When Mg2InSbO6 (R3) is calculated with r²SCAN, the shear modulus is 88 GPa and the Young's modulus is 224 GPa.
We ran HSE06 + spin-orbit coupling on the AlGaSb (Al fraction 0.9375)/AlGaSb (Al fraction 0.25) heterojunction on GaSb(110) and found that its electron barrier from the first layer into the second is -0.223 eV, its hole barrier from the first layer into the second is -0.290 eV, its calculated first layer's gap is 1.40 eV and its calculated second layer's gap is 0.886 eV.
We ran r²SCAN+rVV10 on BN(0001) [P6_3/mmc] on a Si(110) [Fd-3m] substrate, coincidence cell 3 and found that its work of separation is 0.257 J/m², its shortest distance across is 3.36 Å and its interface dipole is -0.458 eV.
We ran r²SCAN+rVV10 on PtTe2(0001) [P-3m1] on a SrAs(10-10) [P-62m] substrate and found that its shortest distance across is 2.95 Å and its interface dipole is 1.70 eV.
We ran r²SCAN+rVV10 on Rh(111)/ML α-In2Se3 (tetrahedral In down) and found that its unrelaxed work of separation is 1.21 J/m², its spacing is 2.23 Å, its work function of the contact is 5.23 eV and its change of vacuum level on adding the sheet is 0.639 eV.
In the lab, ZnGa2Te4 (alloy, I-42m) shows a bulk modulus of 39.8 GPa (295 K, diamond-anvil X-ray diffraction to 12.1 GPa). We ran r²SCAN+rVV10 on defect chalcopyrite ZnGa2Te4 (I-4) and found that its bulk modulus is 37 GPa.
When a film of ZnSnF6(01-12) [R-3] on WS2(0001) [P6_3/mmc] is calculated with r²SCAN+rVV10 with HSE06 band edges, the valence offset (film less substrate) is -6.35 eV and the conduction offset (film less substrate) is -1.53 eV.
We ran r²SCAN on an amorphous P0.9Al0.1O2.4/GaN gate stack (remark: a learned potential made the glass) and found that its insulator density is 1.85 g/cm³ and its insulator's optical permittivity is 1.94.
When Pnnm CuSe2(010) on Cmc21 Si2N2O(110) is calculated with r²SCAN+rVV10 (remark: this method failed a lab check: work of separation), the work of separation is 0.714 J/m².
We ran r²SCAN+rVV10 on Ag(100) [Fm-3m] on a Bi2O3(010) [P2_1/c] substrate and found that its shortest distance across is 2.29 Å and its interface dipole is 0.720 eV.
We ran r²SCAN+rVV10 on LaZn(110) [Pm-3m] on a BaTiO3(100) [P4mm] substrate and found that its shortest distance across is 2.45 Å and its interface dipole is -1.02 eV.
When a film of SrSe(100) [Fm-3m] on AgAlSe2(101) [I-42d] is calculated with r²SCAN+rVV10 with HSE06 band edges, the valence offset (film less substrate) is 0.629 eV and the conduction offset (film less substrate) is 1.26 eV.
We ran r²SCAN+rVV10 on LiPd(10-10) [P-6m2] on a NbB(010) [Cmcm] substrate and found that its work of separation is 3.76 J/m², its shortest distance across is 2.38 Å and its contact potential is 0.422 eV.
We ran r²SCAN on YCuAl (P-62m) and found that its bulk modulus is 88 GPa.
We ran r²SCAN on an amorphous Al0.8B0.2N/GaN gate stack (remark: a learned potential made the glass) and found that its insulator density is 2.73 g/cm³ and its insulator's optical permittivity is 4.05.
In the lab, GaAs0.5Sb0.5 (alloy, F-43m) shows a band gap of 0.81 eV. We ran HSE on Ga2SbAs (I-42d) and found that its calculated band gap is 1.07 eV.
When a vertical PbFI/HfSSe heterostructure of monolayers is calculated with HSE06 with r²SCAN's spin-orbit shift, the calculated lower sheet's gap is 1.41 eV and the calculated upper sheet's gap is 2.77 eV.
We ran r²SCAN+rVV10 on PtGe2(010) [Pnnm] on an Al2O3(100) [C2/m] substrate and found that its shortest distance across is 2.13 Å and its interface dipole is 1.51 eV.
We ran r²SCAN+rVV10 with HSE06 band edges on La2Si2O7(011) [P2_1/c] contacted by Ta(110) [Im-3m] (remark: this method failed a lab check: a barrier's change between two metals on one substrate) and found that its electron barrier is 2.54 eV and its hole barrier is 4.41 eV.
We ran r²SCAN+rVV10 on Si3Ge(112) [P-4m2] [diamond structure (110)] on a ZnTe(110) [F-43m] substrate and found that its work of separation is 1.12 J/m², its shortest distance across is 2.31 Å and its interface dipole is 0.821 eV.
We ran r²SCAN+rVV10 on Pt(111) [Fm-3m] on an YCu5(0001) [P6/mmm] substrate and found that its work of separation is 4.96 J/m², its shortest distance across is 2.60 Å and its contact potential is 1.61 eV.
We ran r²SCAN+rVV10 with HSE06 band edges on PtTeSe on PtSTe (remark: this method failed a lab check: barrier for holes) and found that its hole barrier from the lower sheet into the upper is 0.425 eV.
We ran r²SCAN+rVV10 on Ar(100) [Fm-3m] on an Ag2ZnSnS4(001) [I-42m] substrate and found that its work of separation is 0.158 J/m², its shortest distance across is 3.31 Å and its interface dipole is -0.257 eV.
When the Hg0.125Zn0.8125Mg0.0625Te/In0.125Al0.125Ga0.75Sb heterojunction on GaSb(110) is calculated with HSE06 + spin-orbit coupling, the hole barrier from the first layer into the second is -0.675 eV, the calculated first layer's gap is 1.62 eV and the calculated second layer's gap is 0.645 eV.
When the BaSnO3/PbHfO3 heterojunction on PbHfO3(001) is calculated with a dielectric-dependent hybrid + spin-orbit coupling (remark: this method failed a lab check: barrier for electrons), the electron barrier from the first layer into the second is 1.52 eV.
When a film of NiSi3P4(100) [I-42m] on Rb2PtS2(001) [Immm] is calculated with r²SCAN+rVV10 with HSE06 band edges, the valence offset (film less substrate) is 0.120 eV and the conduction offset (film less substrate) is -1.38 eV.
When Im-3m W(110) on Fm-3m MgO(100), fit 2 is calculated with r²SCAN+rVV10, the shortest distance across is 2.32 Å and the interface dipole is 2.13 eV.
We ran r²SCAN+rVV10 on SrMg(100) [Pm-3m] on a RbSmO2(10-14) [R-3m] substrate, coincidence cell 3 (remark: this method failed a lab check: work of separation) and found that its work of separation is 0.876 J/m².
When RbBr(110) [Fm-3m] on a SnO2(110) [P4_2/mnm] substrate, coincidence cell 2 is calculated with r²SCAN+rVV10, the work of separation is 0.764 J/m², the shortest distance across is 2.53 Å and the interface dipole is -2.75 eV.
When BeO(11-20) [P6_3mc] on a CdSe(10-10) [P6_3mc] substrate is calculated with r²SCAN+rVV10, the work of separation is 0.274 J/m², the shortest distance across is 2.40 Å and the interface dipole is -0.394 eV.
When Pmc21 ScAlN2(010) [wurtzite (10-10)] on R-3c AlF3(01-12), fit 3 is calculated with r²SCAN+rVV10 with HSE06 band edges, the valence offset (film less substrate) is 7.80 eV and the conduction offset (film less substrate) is 1.26 eV.
When La2ZnBi4 (P-4m2) is calculated with r²SCAN+rVV10, the volume is 30.4 Å³/atom.